Calculated properties

crystal  symmetry  system  functional  remark  highest zone-center phonon [cm⁻¹]  lab value
Ti2PdAl8  P4/mmm  -  EAM (force field)  doubtful: it relaxed to a cell whose proportions differ from the given one's by over 8%; without LO-TO splitting  292  -
Zn₂GeTe₄  I4̄2m  ε_[100] = -0.75%, uniaxial  MACE-MPA-0+D3(BJ) (machine-learned potential)  without LO-TO splitting  212  -
γ''-NbNi₃  -  -  DFT (PBEsol)  without LO-TO splitting  245  -
Ag₂SiS₃  Cmc2₁  -  r2SCAN meta-GGA  without LO-TO splitting  569  -
ordered RhCd₀.₅Hg₁.₅  Cmmm  -  r2SCAN meta-GGA  without LO-TO splitting  160  -
Pt₃Ni₂Au  P4/mmm  under an applied pressure of 10 GPa  EAM (force field)  without LO-TO splitting  250  -
AgPO₃  C2/m  -  PET-OMAD-S (machine-learned potential)  without LO-TO splitting  858  -
ScTi3Ag4  I4mm  -  DFT (PBEsol)  without LO-TO splitting  280  -
ordered CdS₀.₂₅Se₀.₇₅  Pmn2₁  -  r2SCAN meta-GGA  without LO-TO splitting  265  -
La2SnSe  P4/mmm  -  DFT (PBEsol)  without LO-TO splitting  159  -
LaIrGe₃  I4mm  -  N12  without LO-TO splitting  265  -
NaCaAt₃  P6₃/mmc  under an applied pressure of 3 GPa  DFT (PBEsol)  without LO-TO splitting  277  -
Li2GeSSe2  Imm2  -  PET-OMat-S (machine-learned potential)  without LO-TO splitting  350  -
AgSn₂Te₃  Immm  ε_[010] = +2%, uniaxial  DFT (PBEsol)  without LO-TO splitting  123  -
GaY₂BP₄  Pm  lattice fixed to that of GaIn₂BP₄  r2SCAN meta-GGA  without LO-TO splitting  634  -
YLu₂F₃Br₆  C2/m  ε_[001] = -0.5%, uniaxial  r²SCAN+D3(BJ)  without LO-TO splitting  523  -
AgInSe₂  P3m1  -  DFT (PBEsol)  without LO-TO splitting  216  AgInSe2 (I-42d): highest zone-centre phonon = 219 cm⁻¹ (single crystal, polarised far-infrared reflectivity at room temperature)
Cu₂In  C2/c  (010) in-plane biaxial strain of -1.2%  CHGNet 0.3.0 (machine-learned potential)  without LO-TO splitting  167  -
TiV₂Mn₃  P4/mmm  -  PET-OMat-S (machine-learned potential)  without LO-TO splitting  343  -
La₃Zn₂Al  P4/mmm  -  SevenNet-l3i5 (machine-learned potential)  without LO-TO splitting  189  -
TiSi3C4  P3m1  -  DFT (PBEsol)  without LO-TO splitting  853  -
ScAl5N6  P-4m2  -  PET-OMat-S (machine-learned potential)  without LO-TO splitting  805  -
MgCu₂In  P4/mmm  -  DFT (PBEsol)  without LO-TO splitting  265  -
ordered RuAl₀.₇₅In₂.₂₅  P1  (001) in-plane biaxial strain of -1.2%  r2SCAN meta-GGA  without LO-TO splitting  364  -